Computed values

formula	space group	case	expt.	theory	remark	result
Zr2NbRh	P4/mmm	(110) surface, 9.3 Å film	-	DFT-PBEsol	-	work function φ 4.00 eV
CoCuSn2	P-3m1	(10-10) surface, 3.4 Å film	-	DFT-PBEsol	-	N(E) within ~0.2 eV of EF 1.174 states/eV per atom; spin polarization near the Fermi level -54.84 %; max. atomic spin moment ms 0.670 μB
rhombohedral ordered Mg0.2Cd0.8Te	R3m	(11-20) slab, t_film = 6.9 Å	-	DFT-PBEsol	-	ionization energy 5.33 eV
orthorhombic Sr3Sn2O7	Cmcm	Te on the Sn site, sublattice concentration 1/4	-	r2SCAN+D3(BJ)	-	substitutional energy 3.56 eV
cubic Ti7Al	Fm-3m	neutral Ti vacancy defect (next to 2 Al and 10 Ti), 32-site supercell, μ_Ti at the Ti-rich limit	-	AM05	doubtful: it includes the strain energy of another functional's geometry	E_f 2.30 eV
Sr2MgAg3Bi4	P-4m2	neutral Ag vacancy (4-fold site), 30-atom cell, from the pure elements	-	DFT-r2SCAN	-	E_f -0.14 eV
BaZn2Sb2	Pnma	-	-	DFT-PBEsol	-	average volume per atom 26.8 Å³/atom
hexagonal Sc3Rh2In3	P-62m	Zn on the In site, sublattice concentration 1/9	-	DFT-r2SCAN	-	cell length a 7.424 Å; unit-cell parameter c 3.260 Å; average distance from the dopant site to its 12 nearest neighbors 3.060 Å; atomic volume change ΔΩ/Ω0 -1.178 %
tetragonal Hf4CuP	P4/mcc	-	-	DFT (LDA)	-	N(E) within ~0.4 eV of EF 0.840 states/eV per atom
monoclinic ordered Zr0.5Ti0.5S2	P2/m	-	-	vdW-DF-cx	-	calculated bandgap 0.21 eV
trigonal TiNbCAs	P-3m1	neutral C on the Ti site, cell size N_atoms = 32	-	DFT-HSE06	-	N(E) within ~0.4 eV of EF 0.277 states/eV per atom
rhombohedral Ta4V3C7	R-3m	P on the C site (site 4 of 4), x_P = 4.76%	-	MS-B86bl	-	N(E) within ~0.4 eV of EF 0.450 states/eV per atom
monoclinic Sn2Ge4TeS5	Pm	-	-	DFT-PBEsol	-	mean Te–neighbor distance (3 nearest neighbors) 2.823 Å; mean S–neighbor distance (3 nearest neighbors) 2.493 Å
monoclinic BiO2 (bismuth tetroxide)	C2/c	-	optical gap = 2.0 eV (at an unstated temperature)	DFT-PBEsol	-	calculated bandgap 1.18 eV
orthorhombic RuCuO4	Pnc2	neutral O vacancy defect (next to 2 Cu and 1 Ru), 24-atom supercell, elemental reference states	-	DFT-PBEsol	-	E_f 1.62 eV
full-Heusler TiMn2Al	-	-	-	DFT-r2SCAN	doubtful	N(E) within ~0.2 eV of EF 0.543 states/eV per atom; average band velocity magnitude at EF 2.886 10⁵ m/s; spin polarization near the Fermi level 12.81 %; max. atomic spin moment ms 2.438 μB
ZrSe2	Fd-3m	-	ZrSe2 (P-3m1): band gap = 1.2 eV	evGW0@r2SCAN	-	calculated bandgap 0.74 eV
Pd8Cu	-	(110) film, about 12 Å thick ({100} on the underlying cubic axes), with Pt for the outermost Pd	-	DFT-HSE06	-	work function φ 5.79 eV
tetragonal YCo2Si2	I4/mmm	Fe on the Co site, x_Fe = 10%	-	DFT-r2SCAN	-	N(E) within ~0.4 eV of EF 0.484 states/eV per atom
monoclinic InAl2As3	Cc	Ti on the Al site (site 1 of 2), sublattice concentration 1/12	-	DFT-PBEsol	-	calculated largest spacing between adjacent energy levels near the Fermi level 0.965 eV; calculated E_LUMO − E_HOMO 0.000 eV
rhombohedral BaMg2Ag4Zn	R-3m	(11-20) slab, t_film = 11.5 Å	-	optB88-vdW	-	N(E) within ~0.2 eV of EF 0.483 states/eV per atom
rhombohedral CsO3Br	R3m	Se on the Br site, sublattice concentration 1/9	-	DFT-HSE06	-	calculated largest spacing between adjacent energy levels near the Fermi level 3.463 eV; calculated E_LUMO − E_HOMO 2.314 eV; total spin moment ms of the cell 1 μB; max. atomic spin moment ms 0.199 μB
NiAgCu5	R3m	(11-20) surface, 3.9 Å film	-	DFT-r2SCAN	doubtful	N(E) within ~0.2 eV of EF 0.373 states/eV per atom; spin polarization near the Fermi level -29.71 %
hexagonal Pd2Bi	P-62m	(10-10) slab, t_film = 20.0 Å	-	DFT-PBEsol	-	surface energy per unit area 0.97 J/m²